Relaxed structures from a DFT study of interstitial Co in BeO (P63mc)

They can include metastable forms and reference structures, such as a clean host or a free molecule. Learned potentials proposed many of the starting structures, and made any amorphous part.

A periodic cell (Be52CoO52, charge -1), relaxed in DD-RSH-CAM:
105
Lattice="6.7271 6.991 0 -2.6908 9.3213 0 4.0363 2.3303 8.741" pbc="T T T"
Be 1.355 8.541 0
Be 4.03 13.232 0.018
O 4.94 6.465 1.51
O -0.899 8.799 1.52
O 1.349 3.926 1.639
O 4.047 3.925 1.642
O -0.032 6.222 1.642
O 2.59 6.225 1.638
O 1.434 8.546 1.642
O 4.009 8.654 1.647
O 6.752 8.663 1.599
O 2.662 10.859 1.644
O 5.407 10.859 1.641
O 0.061 10.996 1.65
Co 4.039 15.841 1.57
O 4.027 12.939 1.708
Be 2.706 3.172 2.173
Be 1.31 5.463 2.172
Be 3.958 5.489 2.154
Be 0.072 7.803 2.155
Be 2.716 7.785 2.164
Be 5.299 7.85 2.209
Be 1.345 10.095 2.164
Be 4.026 10.136 2.179
Be 6.747 10.127 2.165
Be -1.244 10.188 2.206
Be 5.415 12.349 2.195
Be 2.636 12.354 2.194
Be 4.032 14.261 2.469
O 2.69 3.131 3.83
O 1.336 5.445 3.834
O 4.029 5.446 3.825
O 0.002 7.759 3.822
O 2.701 7.768 3.826
O 1.339 10.09 3.825
O 4.037 10.108 3.838
O 6.736 10.101 3.828
O 5.367 7.79 3.856
O 8.092 7.788 3.853
O 2.669 12.399 3.854
O 5.397 12.394 3.86
O 4.033 14.601 4.008
Be 1.343 8.534 4.348
Be 5.38 15.519 4.347
Be 1.342 3.895 4.36
Be 4.032 3.896 4.361
Be 2.688 6.221 4.358
Be 5.386 6.203 4.35
Be 6.731 8.545 4.356
Be 4.029 8.55 4.375
Be 0.005 10.89 4.368
Be 2.679 10.857 4.37
Be 5.395 10.855 4.377
Be 6.726 13.205 4.372
Be 4.038 13.101 4.478
O 4.041 3.9 5.995
O 2.687 6.22 6.008
O 5.382 6.22 6.012
O 1.341 8.525 5.983
O 4.026 8.543 6.013
O 6.723 8.551 6.005
O 9.416 8.56 5.995
O 2.694 10.869 6
O 5.391 10.866 6.019
O 8.065 10.888 6
O 6.723 13.206 6.023
O 5.388 15.534 6.007
O 4.047 13.163 6.071
Be 2.691 3.128 6.526
Be 4.039 5.45 6.541
Be 2.681 7.772 6.55
Be 5.379 7.772 6.542
Be 8.07 7.768 6.53
Be 1.341 10.083 6.513
Be 4.039 10.092 6.546
Be 8.072 12.436 6.548
Be 4.04 14.758 6.545
Be 6.735 10.096 6.551
Be 2.682 12.426 6.553
Be 5.392 12.411 6.579
Be 6.726 14.764 6.552
O 9.409 10.155 8.134
O 8.066 17.04 8.088
O 4.039 5.468 8.174
O 6.73 5.457 8.191
O 2.684 7.771 8.198
O 5.372 7.778 8.186
O 8.044 7.763 8.15
O 4.062 10.087 8.162
O 6.742 10.106 8.194
O 5.385 12.428 8.214
O 2.699 12.477 8.15
O 8.07 12.451 8.192
O 6.721 14.761 8.204
Be 4.04 3.902 8.711
Be 5.381 6.233 8.723
Be 4.023 8.556 8.723
Be 6.719 8.552 8.729
Be 9.385 8.589 8.7
Be 2.72 10.914 8.712
Be 8.081 10.898 8.735
Be 4.035 13.229 8.738
Be 6.723 13.213 8.737
Be 9.423 13.214 8.727
Be 5.385 15.56 8.722

A periodic cell (Be52CoO52, charge -2, net moment 1 μB), relaxed in DD-RSH-CAM:
105
Lattice="6.7271 6.991 0 -2.6908 9.3213 0 4.0363 2.3303 8.741" pbc="T T T"
Be 2.666 6.242 0.04
Be 1.359 8.555 0.009
Be 4.027 8.586 0
Be 2.692 10.906 0.014
Be 4.055 13.214 0.021
O 4.702 6.594 1.379
O 1.336 3.914 1.63
O 3.994 3.878 1.591
O -0.054 6.22 1.641
O 2.413 6.337 1.575
Co 6.513 6.437 1.577
O 1.371 8.609 1.643
O 6.757 8.617 1.606
O -1.065 8.691 1.56
O 3.963 8.73 1.645
O 5.423 10.847 1.641
O 0.022 10.952 1.648
O 2.663 10.919 1.655
O 4.134 12.961 1.653
Be 2.67 7.775 2.132
Be 2.692 3.17 2.156
Be 1.313 5.48 2.153
Be 0.046 7.79 2.154
Be 5.213 7.862 2.191
Be -1.276 10.139 2.191
Be 1.348 10.133 2.169
Be 6.751 10.104 2.159
Be 4.012 10.184 2.185
Be 5.442 12.356 2.188
Be 2.662 12.488 2.182
Be 4.568 5.312 2.251
Be 3.814 14.203 2.583
O 2.7 3.12 3.827
O 1.338 5.439 3.829
O 0.042 7.757 3.826
O 2.703 7.776 3.82
O 5.358 7.799 3.843
O 8.094 7.766 3.844
O 1.349 10.1 3.834
O 4.042 10.115 3.848
O 6.745 10.09 3.823
O 4.015 5.436 3.879
O 2.703 12.391 3.897
O 5.42 12.377 3.869
O 4.175 14.604 4.077
Be 1.353 3.896 4.346
Be 2.7 6.215 4.324
Be 5.433 6.16 4.258
Be 1.367 8.537 4.348
Be 6.726 8.535 4.341
Be 4.051 3.9 4.368
Be 4.029 8.548 4.367
Be 5.405 10.848 4.376
Be 0.011 10.888 4.362
Be 2.691 10.861 4.382
Be 6.744 13.199 4.368
Be 5.439 15.506 4.383
Be 4.083 13.096 4.504
O 4.052 3.891 6.007
O 2.692 6.223 6.007
O 5.4 6.215 6.001
O 1.353 8.535 5.996
O 4.035 8.543 6.008
O 6.728 8.552 5.989
O 9.426 8.559 6
O 2.7 10.862 6.022
O 5.396 10.865 6.023
O 8.071 10.892 5.988
O 6.731 13.208 6.025
O 5.418 15.539 6.029
O 4.056 13.152 6.094
Be 2.695 3.139 6.514
Be 4.053 5.454 6.523
Be 2.696 7.767 6.546
Be 5.388 7.758 6.532
Be 8.066 7.768 6.526
Be 1.352 10.084 6.545
Be 6.741 10.098 6.548
Be 8.083 12.444 6.545
Be 4.045 14.761 6.536
Be 4.048 10.086 6.554
Be 2.688 12.417 6.565
Be 5.405 12.413 6.589
Be 6.743 14.767 6.565
O 8.019 7.754 8.118
O 9.4 10.186 8.107
O 8.096 17.047 8.136
O 6.721 5.443 8.18
O 4.042 5.458 8.172
O 2.702 7.764 8.182
O 5.364 7.767 8.164
O 4.069 10.095 8.176
O 6.739 10.133 8.178
O 5.391 12.442 8.217
O 2.698 12.454 8.173
O 8.07 12.469 8.189
O 6.732 14.771 8.201
Be 4.032 3.891 8.713
Be 5.38 6.234 8.716
Be 4.038 8.547 8.731
Be 9.275 8.642 8.671
Be 2.713 10.897 8.718
Be 4.034 13.228 8.739
Be 9.431 13.212 8.727
Be 5.367 15.563 8.719

A periodic cell (Be52CoO52, charge +2, net moment 1 μB), relaxed in DD-RSH-CAM:
105
Lattice="6.7271 6.991 0 -2.6908 9.3213 0 4.0363 2.3303 8.741" pbc="T T T"
Be 1.345 3.892 0.011
Be 0.005 6.214 0.003
Be 2.664 6.23 0.007
Be 2.681 10.867 0.001
Be 5.386 10.859 0.007
Be 4.017 14.649 1.24
O 5.316 6.237 1.55
O -1.322 8.552 1.591
O 3.947 8.61 1.618
O 0.079 10.941 1.626
O 4.036 13.155 1.569
O 1.345 3.882 1.666
O 4.045 3.921 1.652
O -0.008 6.222 1.654
O 2.677 6.229 1.66
O 6.725 8.49 1.682
O 1.318 8.558 1.661
O 2.691 10.902 1.657
O 5.387 10.871 1.661
Be 5.185 7.905 2.079
Be -1.156 10.251 2.119
Be 2.718 3.164 2.196
Be 1.337 5.445 2.192
Be 4.001 5.439 2.195
Be 0.015 7.747 2.204
Be 2.635 7.777 2.191
Be 1.388 10.112 2.196
Be 6.728 10.142 2.214
Be 4.015 10.156 2.194
Be 2.681 12.447 2.192
Be 5.389 12.435 2.191
Co 6.72 6.793 2.822
O 2.701 3.121 3.844
O 1.344 5.446 3.836
O 4.039 5.448 3.848
O 2.686 7.779 3.838
O 5.376 7.765 3.826
O 1.355 10.113 3.848
O 4.035 10.108 3.84
O 6.729 10.114 3.846
O 2.698 12.447 3.84
O 5.376 12.443 3.832
O 0.002 7.776 3.855
O 8.111 7.796 3.851
O 4.04 14.787 4.093
Be 1.354 3.908 4.379
Be 4.042 3.891 4.379
Be 2.677 6.221 4.378
Be 1.355 8.555 4.38
Be 4.002 8.569 4.385
Be 6.734 8.636 4.443
Be 0.044 10.908 4.393
Be 2.698 10.894 4.375
Be 5.373 10.899 4.376
Be 4.041 13.203 4.398
Be 6.728 13.2 4.377
Be 5.306 6.149 4.536
Be 5.46 15.48 4.527
O 4.038 3.9 6.029
O 2.689 6.219 6.023
O 1.351 8.558 6.045
O 4.041 8.553 6.016
O 6.724 8.556 6.03
O 9.429 8.555 6.049
O 2.685 10.881 6.045
O 5.382 10.883 6.016
O 8.07 10.885 6.021
O 6.724 13.213 6.018
O 5.349 6.229 6.103
O 4.038 13.203 6.052
O 5.41 15.553 6.092
Be 2.689 3.138 6.536
Be 2.707 7.763 6.542
Be 1.352 10.101 6.51
Be 4.05 10.103 6.541
Be 2.695 12.448 6.545
Be 8.067 12.444 6.546
Be 4.013 5.441 6.595
Be 5.371 7.784 6.59
Be 8.066 7.782 6.569
Be 6.721 10.12 6.561
Be 5.385 12.431 6.556
Be 6.736 14.747 6.574
Be 4.035 14.763 6.581
O 4.032 5.424 8.241
O 6.73 5.456 8.218
O 2.713 7.743 8.187
O 5.373 7.778 8.226
O 8.045 7.785 8.196
O 4.048 10.101 8.193
O 6.716 10.109 8.204
O 9.401 10.134 8.195
O 5.386 12.429 8.207
O 8.067 12.448 8.199
O 2.703 12.454 8.208
O 6.713 14.741 8.2
O 8.069 17.086 8.335
Be 9.308 8.615 8.639
Be 2.785 10.934 8.647
Be 4.036 3.886 8.704
Be 5.385 10.885 8.74
Be 8.026 10.918 8.695
Be 4.077 13.242 8.704
Be 8.079 15.37 8.661
Be 5.374 15.549 8.738

A periodic cell (Be52CoO52, charge +2, net moment 3 μB), relaxed in DD-RSH-CAM with forces of up to 0.11 eV/Å left:
105
Lattice="6.7271 6.991 0 -2.6908 9.3213 0 4.0363 2.3303 8.741" pbc="T T T"
Be 1.347 3.897 0.011
Be 0.007 6.216 0.001
Be 2.668 6.233 0.009
Be 2.682 10.867 0.004
Be 5.388 10.862 0.005
Be 4.036 14.65 1.193
O 5.339 6.24 1.551
O -1.308 8.556 1.552
O 3.961 8.61 1.62
O 0.069 10.94 1.624
O 4.04 13.166 1.564
O 1.348 3.892 1.665
O 4.048 3.922 1.653
O -0.006 6.226 1.653
O 2.684 6.234 1.661
O 6.725 8.529 1.665
O 1.327 8.562 1.658
O 2.689 10.903 1.656
O 5.381 10.882 1.659
Be 5.218 7.928 2.089
Be -1.188 10.262 2.095
Be 2.716 3.165 2.194
Be 1.341 5.45 2.193
Be 4.005 5.443 2.194
Be 0.021 7.753 2.193
Be 2.646 7.78 2.193
Be 1.38 10.115 2.195
Be 4.014 10.158 2.195
Be 6.727 10.15 2.204
Be 2.684 12.449 2.192
Be 5.389 12.44 2.193
Co 6.725 6.71 2.856
O 2.699 3.118 3.842
O 1.342 5.446 3.838
O 4.041 5.45 3.849
O 2.681 7.779 3.841
O 5.364 7.783 3.828
O 8.087 7.783 3.83
O 1.347 10.11 3.848
O 4.031 10.114 3.84
O 6.727 10.115 3.842
O 2.697 12.444 3.842
O 5.373 12.441 3.837
O -0.006 7.774 3.852
O 4.033 14.75 4.168
Be 1.352 3.906 4.376
Be 4.041 3.89 4.379
Be 2.675 6.221 4.377
Be 1.349 8.554 4.377
Be 3.998 8.573 4.383
Be 6.721 8.635 4.437
Be 0.032 10.902 4.383
Be 2.691 10.892 4.372
Be 5.375 10.896 4.375
Be 4.038 13.181 4.43
Be 6.725 13.196 4.377
Be 5.294 6.143 4.56
Be 5.463 15.455 4.553
O 4.036 3.898 6.028
O 2.685 6.218 6.021
O 1.35 8.555 6.043
O 4.037 8.553 6.015
O 6.722 8.554 6.029
O 9.426 8.555 6.04
O 2.682 10.878 6.042
O 5.384 10.882 6.016
O 8.068 10.885 6.019
O 6.724 13.211 6.02
O 5.343 6.234 6.119
O 4.039 13.182 6.077
O 5.414 15.553 6.106
Be 2.686 3.14 6.533
Be 2.707 7.761 6.539
Be 1.349 10.099 6.501
Be 4.052 10.102 6.536
Be 8.067 12.441 6.548
Be 4.007 5.442 6.598
Be 5.367 7.79 6.594
Be 8.066 7.785 6.568
Be 6.721 10.118 6.559
Be 2.69 12.445 6.551
Be 5.388 12.425 6.567
Be 6.738 14.743 6.577
Be 4.033 14.755 6.583
O 4.032 5.434 8.235
O 6.732 5.459 8.219
O 2.714 7.746 8.184
O 5.378 7.783 8.228
O 8.048 7.788 8.196
O 4.055 10.1 8.184
O 6.721 10.11 8.205
O 9.405 10.135 8.193
O 5.388 12.428 8.215
O 8.067 12.449 8.202
O 2.699 12.459 8.206
O 6.716 14.74 8.2
O 8.07 17.088 8.318
Be 9.31 8.62 8.634
Be 2.797 10.939 8.629
Be 4.035 3.901 8.707
Be 5.39 10.884 8.739
Be 8.033 10.918 8.697
Be 4.075 13.245 8.703
Be 8.08 15.365 8.654
Be 5.376 15.551 8.739

A periodic cell (Be52CoO52, charge +3, net moment 4 μB), relaxed in HSE06:
105
Lattice="6.7271 6.991 0 -2.6908 9.3213 0 4.0363 2.3303 8.741" pbc="T T T"
Be 1.355 3.908 0.035
Be 0.003 6.205 0.03
Be 2.671 6.227 0.03
Be 1.351 8.545 0.031
Be 0.021 10.891 0.043
Be 2.686 10.867 0.024
Be 5.367 10.879 0.035
Be 4.041 13.149 0.042
Be 1.336 13.189 0.033
Be 3.979 8.576 0.064
Be 5.29 6.132 0.171
Be -1.248 8.516 0.158
Be 0.047 1.706 0.259
O 1.342 3.888 1.699
O 4.032 3.874 1.733
O -0.001 6.216 1.666
O 2.691 6.221 1.669
O 5.378 6.2 1.731
O -1.342 8.527 1.732
O 1.342 8.538 1.674
O 4.026 8.55 1.695
O 0.001 10.884 1.717
O 2.69 10.88 1.692
O 5.375 10.877 1.674
O 4.031 13.208 1.684
O 6.723 8.571 1.794
Be 2.707 12.419 2.147
Be 2.665 3.105 2.161
Be 1.344 5.463 2.19
Be 4.012 5.461 2.216
Be 0.011 7.749 2.232
Be 2.687 7.767 2.214
Be -1.347 10.089 2.245
Be 1.348 10.075 2.178
Be 4.044 10.094 2.207
Be 5.402 12.424 2.194
Be 4.041 14.76 2.24
Be 5.359 7.778 2.262
Be 6.703 10.132 2.251
O 1.342 5.473 3.838
O 4.035 5.465 3.847
O 1.342 10.057 3.842
O 5.41 12.425 3.839
O -0.009 7.761 3.871
O 2.696 7.759 3.863
O 5.375 7.77 3.892
O 8.067 7.763 3.882
O 4.029 10.088 3.864
O 6.683 10.111 3.869
O 4.045 14.786 3.864
O 2.664 3.108 3.973
O 2.717 12.424 3.979
Be 4.041 3.96 4.197
Be 1.18 3.987 4.322
Be 0.001 10.767 4.291
Be 2.682 10.766 4.292
Be 4.194 13.291 4.326
Be 2.686 6.229 4.399
Be 5.389 6.237 4.412
Be 1.346 8.476 4.361
Be 4.033 8.532 4.411
Be 6.709 8.55 4.41
Be 5.353 10.879 4.407
Be 6.734 13.218 4.403
Be 5.389 15.542 4.415
Be 2.565 3.155 5.639
Be 2.814 12.471 5.675
O 4.043 3.903 5.939
O 1.343 8.455 6.019
O 9.448 8.55 6.011
O 2.631 10.885 6.028
O 8.014 10.907 5.969
O 4.096 13.24 5.976
O 2.703 6.191 6.052
O 5.383 6.214 6.06
O 4.021 8.554 6.061
O 6.732 8.554 6.058
O 5.351 10.879 6.054
O 6.724 13.192 6.054
O 5.39 15.55 6.067
Be 1.34 9.89 6.475
Be 4.047 5.491 6.606
Be 2.711 7.73 6.589
Be 5.379 7.777 6.59
Be 8.029 7.758 6.61
Be 4.06 10.086 6.615
Be 6.708 10.1 6.585
Be 5.389 12.42 6.593
Be 8.07 12.435 6.588
Be 6.702 14.717 6.592
Be 4.038 14.774 6.593
Co 3.962 2.561 7.312
O 6.726 5.434 8.247
O 2.684 7.766 8.233
O 5.381 7.771 8.235
O 4.033 10.101 8.244
O 6.734 10.106 8.226
O 5.369 12.432 8.241
O 8.07 12.42 8.234
O 6.725 14.76 8.249
O 8.071 17.11 8.208
O 4.041 5.438 8.254
O 8.069 7.762 8.254
O 9.438 10.095 8.427
O 2.665 12.428 8.434

A periodic cell (Be52CoO52, charge +3), relaxed in HSE06 with forces of up to 0.18 eV/Å left:
105
Lattice="6.7271 6.991 0 -2.6908 9.3213 0 4.0363 2.3303 8.741" pbc="T T T"
Be 1.342 3.902 0.041
Be 0.003 6.208 0.035
Be 2.673 6.227 0.035
Be 1.359 8.544 0.033
Be 4.025 8.558 0.016
Be -0.001 10.886 0.012
Be 2.683 10.861 0.024
Be 5.37 10.877 0.038
Be 4.036 13.134 0.049
Be 1.334 13.197 0.038
Be -0.007 1.648 0.214
Be 5.295 6.202 0.154
Be -1.259 8.527 0.151
O 1.342 3.89 1.705
O 4.029 3.87 1.737
O -0.002 6.217 1.669
O 2.692 6.22 1.674
O 5.376 6.202 1.73
O -1.343 8.533 1.727
O 1.346 8.539 1.675
O 4.041 8.544 1.671
O -0.012 10.877 1.695
O 2.687 10.88 1.693
O 5.371 10.881 1.677
O 4.029 13.213 1.681
O 6.722 8.57 1.783
Be 2.66 3.101 2.147
Be 2.705 12.422 2.144
Be 1.344 5.463 2.196
Be 4.017 5.462 2.217
Be 0.009 7.752 2.228
Be 2.699 7.769 2.203
Be -1.357 10.096 2.241
Be 1.341 10.076 2.169
Be 4.045 10.087 2.195
Be 6.702 10.122 2.241
Be 5.403 12.424 2.196
Be 4.036 14.769 2.236
Be 5.367 7.779 2.255
O 1.342 5.471 3.844
O 1.34 10.066 3.844
O 5.406 12.427 3.841
O 4.035 5.456 3.862
O -0.01 7.764 3.869
O 2.7 7.76 3.858
O 5.376 7.771 3.894
O 8.075 7.773 3.891
O 4.023 10.089 3.864
O 6.683 10.11 3.868
O 4.047 14.79 3.865
O 2.667 3.108 4
O 2.712 12.43 3.993
Be 4.035 3.95 4.2
Be 1.183 3.982 4.33
Be 0.006 10.788 4.294
Be 2.68 10.781 4.278
Be 4.192 13.295 4.33
Be 2.687 6.228 4.401
Be 5.388 6.238 4.416
Be 1.348 8.475 4.351
Be 4.034 8.532 4.41
Be 6.71 8.553 4.412
Be 5.353 10.878 4.403
Be 6.733 13.219 4.4
Be 5.391 15.549 4.416
Be 2.566 3.177 5.707
Be 2.812 12.494 5.706
O 4.038 3.882 6.014
O 1.345 8.439 6.012
O 2.627 10.895 6.05
O 8.001 10.916 5.978
O 4.1 13.251 5.981
O 2.705 6.188 6.055
O 5.378 6.211 6.064
O 4.021 8.556 6.064
O 6.735 8.553 6.062
O 9.474 8.569 6.06
O 5.346 10.878 6.053
O 6.719 13.195 6.053
O 5.394 15.561 6.07
Be 1.344 9.858 6.48
Be 4.043 5.483 6.635
Be 2.716 7.723 6.59
Be 5.379 7.775 6.596
Be 8.024 7.763 6.636
Be 4.07 10.082 6.628
Be 6.704 10.101 6.588
Be 5.39 12.419 6.592
Be 8.067 12.443 6.59
Be 6.697 14.716 6.592
Be 4.037 14.784 6.596
Co 1.348 11.768 7.214
O 6.721 5.436 8.246
O 2.68 7.774 8.234
O 5.379 7.771 8.239
O 4.033 10.104 8.249
O 6.739 10.104 8.224
O 5.361 12.431 8.237
O 8.07 12.425 8.23
O 6.724 14.764 8.249
O 8.07 17.155 8.19
O 4.035 5.441 8.266
O 8.071 7.767 8.265
O 9.499 10.075 8.381
O 2.608 12.408 8.386

A periodic cell (Be52CoO52, charge -3), relaxed in HSE06 with forces of up to 0.13 eV/Å left:
105
Lattice="6.7271 6.991 0 -2.6908 9.3213 0 4.0363 2.3303 8.741" pbc="T T T"
Be 4.035 8.556 -0.001
Be 1.362 3.834 0.063
Be 2.653 6.262 0.106
Be 5.428 6.28 0.067
Be -0.011 10.818 0.069
O -0.02 6.142 1.577
O -1.35 8.504 1.615
O 1.362 8.509 1.602
O 4.038 8.527 1.632
O 6.717 8.553 1.602
O 2.68 10.836 1.628
O 5.359 10.838 1.628
O 4.02 13.144 1.589
O 1.302 3.868 1.712
O 2.645 6.204 1.698
O 5.409 6.231 1.682
O 0.006 10.765 1.704
O 4.042 3.86 1.763
Be 2.71 3.065 2.14
Be 0.035 7.69 2.06
Be 5.365 12.391 2.135
Be 4.019 14.696 2.099
Be 1.324 5.402 2.204
Be 4.02 5.38 2.16
Be 2.694 7.743 2.249
Be 5.392 7.774 2.186
Be 1.347 10.035 2.201
Be -1.372 10.089 2.18
Be 4.016 10.067 2.179
Be 6.711 10.086 2.196
Be 2.647 12.399 2.159
O 0.064 7.538 3.598
O 7.958 7.911 3.728
O 3.971 14.621 3.684
O 1.363 5.371 3.835
O 4.018 5.377 3.792
O 2.806 7.679 3.807
O 5.394 7.762 3.803
O 1.36 10.07 3.806
O 4.028 10.066 3.826
O 6.684 10.13 3.826
O 2.685 12.347 3.831
O 5.363 12.382 3.791
O 2.68 3.053 3.851
Be 5.427 15.154 4.152
Be 4.019 3.828 4.323
Be 2.71 6.204 4.345
Be 5.339 6.186 4.259
Be -0.051 10.743 4.349
Be 4.004 13.12 4.321
Be 6.757 13.121 4.337
Be 1.359 3.837 4.355
Be 4.027 8.486 4.391
Be 6.696 8.575 4.362
Be 2.667 10.802 4.373
Be 5.349 10.86 4.358
Be 0.788 8.691 4.583
Co 5.807 16.157 5.633
O 5.28 6.138 5.831
O 4.04 3.839 6.004
O 2.712 6.161 6.009
O 4.104 8.513 6.026
O 6.663 8.771 5.994
O 2.68 10.846 6.025
O 5.332 10.932 6.006
O 8.082 10.884 6.023
O 6.774 13.126 5.988
O 4.028 13.206 5.973
Be 4.188 14.873 6.02
O 1.543 8.48 6.07
O 9.389 8.577 6.098
Be 4.057 5.398 6.495
Be 2.808 7.719 6.525
Be 4.038 10.043 6.53
Be 6.672 10.218 6.542
Be 2.704 12.414 6.536
Be 8.1 12.419 6.541
Be 5.37 12.477 6.53
Be 6.837 14.73 6.481
Be 2.699 3.121 6.557
Be 5.662 7.573 6.61
Be 1.315 10.023 6.564
O 7.137 6.742 6.943
Be 7.864 8.138 6.874
O 4.047 5.435 8.176
O 2.703 7.729 8.195
O 4.036 10.072 8.193
O 6.711 10.14 8.203
O 9.443 10.149 8.211
O 2.684 12.383 8.191
O 5.367 12.418 8.186
O 8.069 12.428 8.2
O 6.701 14.731 8.166
O 8.063 17.073 8.22
O 5.392 7.75 8.261
Be 5.207 15.558 8.251
O 8.104 8.008 8.436
O 6.658 5.306 8.563
Be 4.061 3.902 8.714
Be 4.039 8.491 8.697
Be 2.687 10.843 8.714
Be 5.377 10.882 8.719
Be 6.696 13.215 8.72
Be 9.425 13.186 8.715
Be 8.035 15.491 8.686

A periodic cell (Be52CoO52, charge +1, net moment 2 μB), relaxed in HSE06:
105
Lattice="6.7271 6.991 0 -2.6908 9.3213 0 4.0363 2.3303 8.741" pbc="T T T"
Be -0.031 6.23 0.009
Be 5.413 6.231 0.016
Be 2.688 6.263 0.035
Be -1.345 8.55 0.003
Be 0.002 10.838 0.049
Be 4.032 13.207 0.003
Be 1.302 3.818 0.127
Be 1.385 13.135 0.122
O -0.005 6.22 1.645
O 1.353 8.54 1.639
O 4.035 8.547 1.641
O 6.732 8.555 1.648
O 2.687 10.872 1.643
O 5.376 10.873 1.642
O 1.31 3.899 1.724
O 4.068 3.895 1.716
O 2.687 6.217 1.652
O 5.396 6.221 1.675
O -1.356 8.539 1.67
O 0.005 10.833 1.707
O 4.038 13.209 1.669
Be 2.689 3.098 2.18
Be 1.334 5.449 2.205
Be 4.03 5.443 2.184
Be 0.015 7.765 2.162
Be 2.691 7.773 2.179
Be 5.383 7.791 2.163
Be -1.346 10.104 2.181
Be 1.352 10.083 2.192
Be 4.031 10.104 2.17
Be 6.708 10.101 2.209
Be 2.695 12.412 2.195
Be 5.394 12.419 2.166
Be 4.038 14.753 2.167
O 2.693 3.114 3.837
O 1.342 5.445 3.846
O 4.008 5.443 3.813
O 0.027 7.76 3.801
O 2.692 7.77 3.828
O 5.37 7.798 3.812
O 8.076 7.789 3.826
O 1.356 10.088 3.841
O 4.033 10.112 3.824
O 6.722 10.097 3.848
O 2.679 12.407 3.826
O 5.398 12.409 3.811
O 4.035 14.75 3.941
Be 5.282 6.271 4.276
Be 4.009 8.575 4.333
Be 6.725 8.557 4.341
Be 0.029 10.898 4.335
Be 4.04 13.072 4.297
Be 5.482 15.582 4.277
Be 1.348 3.888 4.367
Be 4.028 3.889 4.359
Be 2.672 6.222 4.372
Be 1.358 8.543 4.367
Be 2.686 10.864 4.372
Be 5.386 10.864 4.371
Be 6.732 13.202 4.364
Be 4.035 14.674 5.707
O 5.287 6.225 5.898
O 4.036 13.15 5.947
O 5.476 15.536 5.899
O 4.043 3.904 6.014
O 2.675 6.225 6.023
O 1.344 8.551 6.022
O 3.976 8.595 5.992
O 6.728 8.557 6.003
O 9.48 8.592 5.995
O 2.691 10.892 6.022
O 5.384 10.875 6.021
O 8.079 10.878 6.022
O 6.723 13.204 6.015
Be 5.247 7.89 6.488
Be 8.209 7.887 6.489
Be 2.712 3.145 6.557
Be 4.01 5.437 6.553
Be 2.66 7.773 6.559
Be 1.377 10.104 6.56
Be 4.021 10.14 6.559
Be 6.731 10.127 6.56
Be 2.683 12.438 6.562
Be 5.387 12.43 6.558
Be 8.067 12.431 6.554
Be 6.748 14.742 6.554
Co 6.729 6.724 7.186
O 4.036 5.442 8.207
O 2.678 7.773 8.206
O 5.341 7.795 8.224
O 8.115 7.795 8.232
O 4.029 10.106 8.206
O 6.73 10.105 8.202
O 9.428 10.105 8.207
O 2.692 12.425 8.208
O 5.379 12.423 8.198
O 8.071 12.429 8.2
O 6.725 14.755 8.21
O 8.08 17.091 8.212
O 6.724 5.381 8.538
Be 4.044 3.888 8.739
Be 5.38 10.881 8.735
Be 8.078 10.884 8.736
Be 6.723 13.194 8.737
Be 9.409 13.207 8.737

A periodic cell (Be52CoO52, charge +3), relaxed in DD-RSH-CAM with forces of up to 0.19 eV/Å left:
105
Lattice="6.7271 6.991 0 -2.6908 9.3213 0 4.0363 2.3303 8.741" pbc="T T T"
Be 1.34 3.9 0.036
Be 0.003 6.207 0.036
Be 2.671 6.226 0.035
Be 1.361 8.544 0.032
Be 4.035 8.553 0.021
Be -0.01 10.877 0.011
Be 2.683 10.858 0.018
Be 5.371 10.874 0.038
Be 4.037 13.135 0.045
Be 1.334 13.196 0.029
Be -0.006 1.647 0.224
Be 5.289 6.204 0.16
Be -1.252 8.528 0.158
O 1.344 3.888 1.702
O 4.028 3.87 1.733
O -0.002 6.215 1.671
O 2.691 6.22 1.674
O 5.374 6.201 1.732
O -1.342 8.531 1.729
O 1.347 8.541 1.675
O 4.04 8.545 1.677
O -0.01 10.878 1.696
O 2.687 10.88 1.69
O 5.371 10.88 1.678
O 4.027 13.211 1.676
O 6.722 8.572 1.788
Be 2.661 3.101 2.125
Be 2.704 12.421 2.123
Be 1.344 5.462 2.195
Be 4.016 5.462 2.215
Be 0.01 7.751 2.228
Be 2.699 7.769 2.204
Be -1.356 10.097 2.241
Be 1.341 10.076 2.168
Be 4.045 10.087 2.196
Be 6.702 10.122 2.243
Be 5.402 12.423 2.196
Be 4.036 14.769 2.235
Be 5.366 7.78 2.259
O 1.339 5.47 3.844
O 1.341 10.068 3.845
O 5.405 12.43 3.841
O 4.034 5.453 3.859
O -0.007 7.764 3.87
O 2.699 7.759 3.86
O 5.375 7.772 3.898
O 8.079 7.775 3.891
O 4.019 10.092 3.866
O 6.682 10.113 3.869
O 4.049 14.79 3.864
O 2.671 3.109 4.008
O 2.708 12.431 3.999
Be 4.034 3.949 4.188
Be 0.009 10.79 4.293
Be 2.678 10.782 4.278
Be 7.909 10.974 4.331
Be 4.195 13.298 4.33
Be 2.686 6.227 4.401
Be 5.387 6.238 4.417
Be 1.349 8.475 4.351
Be 4.032 8.534 4.413
Be 6.71 8.553 4.414
Be 5.35 10.878 4.404
Be 6.733 13.219 4.399
Be 5.393 15.551 4.415
Be 2.567 3.182 5.693
Be 2.81 12.499 5.69
O 4.038 3.869 6.024
O 1.344 8.441 6.013
O 8.001 10.915 5.972
O 4.099 13.25 5.974
O 2.706 6.189 6.057
O 5.376 6.21 6.066
O 4.02 8.558 6.068
O 6.736 8.553 6.064
O 9.487 8.583 6.069
O 2.615 10.91 6.062
O 5.347 10.877 6.055
O 6.719 13.196 6.054
O 5.393 15.562 6.072
Be 1.344 9.855 6.478
Be 4.042 5.478 6.633
Be 2.716 7.723 6.591
Be 5.378 7.775 6.596
Be 8.025 7.765 6.635
Be 4.072 10.084 6.631
Be 6.707 10.099 6.589
Be 5.389 12.419 6.59
Be 8.068 12.441 6.59
Be 6.697 14.715 6.591
Be 4.035 14.783 6.594
Co 1.345 11.775 7.225
O 6.72 5.431 8.246
O 2.679 7.772 8.236
O 5.378 7.771 8.239
O 6.742 10.104 8.226
O 5.36 12.431 8.237
O 8.071 12.42 8.232
O 6.726 14.762 8.249
O 8.071 17.164 8.18
O 4.035 5.441 8.267
O 8.069 7.767 8.264
O 4.036 10.102 8.252
O 9.506 10.07 8.386
O 2.602 12.402 8.39
